Within WC, rock-salt SrTe (space group Fm-3m) is found to have a calculated direct band gap of 2.340 eV. When SrTe (Fm-3m) is measured, the smallest direct gap is 3.6 eV (optical spectroscopy).
ordered Sb₂S₁.₅Se₁.₅ (space group Pm) (+1% uniaxial strain parallel to [010]) was studied in r²SCAN, where its calculated direct band gap equals 1.151 eV. When Sb2S1.5Se1.5 (alloy, Pnma) is measured, the band gap is 1.33 eV (nanostructure, optical absorption).
AlGa₂InO₆ (space group R3) (+1% uniaxial strain parallel to [0001]) was studied in GGA-PBE, where its calculated direct band gap equals 2.744 eV.
W2SSe3 (space group Pmn21) (+5.4% shear strain between [100] and [010]) was studied in GFN1-xTB (tight binding), where its calculated direct band gap equals 1.546 eV.
ZrHf2N4 (space group R3m) was studied in rev-vdW-DF2, where its calculated direct band gap equals 0.941 eV.
Within GGA-PBEsol, ordered In₁.₅Ga₀.₅O₃ (space group R3) is found to have a calculated direct band gap of 1.174 eV.
Within HSE06@PBE, GaInY₂O₆ (space group P-6m2) (uniaxially strained by +2% along [1-100], zero transverse strain) is found to have a calculated direct band gap of 4.103 eV.
KTaO3 (space group Pm-3m) (-2% biaxial strain in the (001) plane) was studied in PBE0, where its calculated direct band gap equals 4.877 eV. Experiment gives unstrained KTaO3 (Pm-3m) a smallest direct gap of 4.15 eV (295 K, spectroscopic ellipsometry).
An ultrathin sheet of ZnGe₂O₃ was studied in HSE, where its calculated direct band gap equals 3.124 eV.
Within r2SCAN+rVV10, Li12Sc4SO11 (space group Amm2) is found to have a calculated direct band gap of 0.303 eV.
Within HSE, Nb₂VTaO₁₀ (space group Cm) (at a pressure of 5 GPa) (remark: doubtful: the cells may differ in a second way, such as a distortion that only some of them made, so their differences needn't come from the stated change) is found to have a calculated direct band gap of 2.542 eV.
Ba2Bi2O5 (space group P21/c) (+2.4% biaxial strain in the (001) plane, other dimensions held) was studied in r²SCAN, where its calculated direct band gap equals 2.424 eV.
Within GGA-PBEsol, AlBiLu₂O₆ (space group I4/m) is found to have a calculated direct band gap of 1.995 eV.
Within GW (G0W0 from PBE), AlIn₂As₃ (space group P3m1) is found to have a calculated direct band gap of 0.820 eV.
cubic perovskite rubidium tribromoplumbate was studied in r²SCAN, where its calculated direct band gap equals 2.014 eV.
Sr₂BaGe₃O₉ (space group P4/mmm) was studied in r²SCAN, where its calculated direct band gap equals 1.074 eV.